Calculated properties

crystal, symmetry, case, lab value, functional, remark, volume [Å3/atom]
At2I, C2, -, -, DFT-LDA, -, 43.0
CaSrBa2Se4, P2/m, -, -, DFT (PBEsol), -, 31.2
Pd3W, I4/mmm, at p = 10 GPa, -, HSE06 hybrid DFT, -, 14.1
InCoMn2, F-43m, "(111) biaxial strain, ε = -1.5%", -, DFT (PBEsol), not the ground state, 13.6
wurtsalt ZrZnN2, P3m1, "(0001) biaxial strain, ε = -1.5%", -, PET-MAD-S 1.6 (machine-learned potential), -, 12.0
In3Mg2, R-3m, -, -, PET-OMat-S (machine-learned potential), -, 24.6
Be2ZnMgSe4, I-4, -, -, r2SCAN+D3(BJ)-ATM, -, 20.3
GeSi3, R3m, -0.8% biaxial strain in the (0001) plane, -, r2SCAN meta-GGA, -, 20.4
Pd2NiFeP2, P-4m2, -, -, HSE06 hybrid DFT, -, 12.3
VCu3S3Se, R3m, "ε_[11-20] = -0.75%, uniaxial", -, r2SCAN meta-GGA, -, 19.9
BSi2P, I-42d, at p = 4 GPa, -, r2SCAN meta-GGA, -, 14.7
WN2, P6422, -, WN2 (R-3m): volume 13.18 Å³/atom (diffraction), DFT (PBEsol), -, 20.8
NbSr2O4, I4/mmm, at p = 20 GPa, -, r2SCAN meta-GGA, -, 13.1
Sn2Ca2GeP, P4mm, -, -, optB88-vdW, -, 27.7
chalcostibite CuSbS2, Pnma, +0.5% uniaxial strain along [001], unstrained CuSbS2 (Pnma): volume 20.70 Å³/atom (diffraction), r2SCAN+rVV10, -, 20.6
AgYSrS3, Cmcm, -, -, r2SCAN meta-GGA, -, 23.1
AlCsH4, F-43m, -, -, DFT-LDA, -, 18.2
Zr3Ru6SnGe2, Immm, -, -, HSE06 hybrid DFT, -, 15.5
NbYO4, P2/c, -, NbYO4 (C2/c): volume 12.36 Å³/atom (diffraction), DFT (PBEsol), -, 12.0
Tl3Pd2, P-3m1, -, -, vdW-DF, -, 25.3
LaSbO4, Cmmm, -, -, r2SCAN meta-GGA, -, 14.9
CuLaTe, P4/nmm, -, -, HSE06 hybrid DFT, -, 28.2
BN, P-6m2, +1% uniaxial strain along [0001], unstrained BN (F-43m): volume 5.91 Å³/atom (diffraction), DFT-LDA, -, 8.7
SnCdPb2Te4, R-3m, -, -, PBE0, -, 32.3